Calculations on MoTe2 (molybdenum(IV) telluride) (space group P63/mmc, hexagonal) with HSE06+D3 yield a calculated least direct gap of 1.34 eV, a calculated band gap with spin-orbit coupling of 0.86 eV, a density of 8.48 g/cm³ and an energy above competing phases of -120 meV/atom. As measured, it has a smallest direct gap of 1.06 eV (roughly, as the A exciton's energy, at an unstated temperature, by spectroscopic ellipsometry, on exfoliated multilayer flakes), a band gap of 1.0 eV (single crystal, resistivity versus temperature) and a density of 7.8 g/cm³ (2H (α)). Calculations on Nd2O2S (space group P-3m1) with DFT-HSE06 (remark: 4f levels left out) yield a calculated least direct gap of 4.49 eV and a calculated band gap with spin-orbit coupling of 3.87 eV. As measured, it has a band gap of 4.28 eV (optical band gap).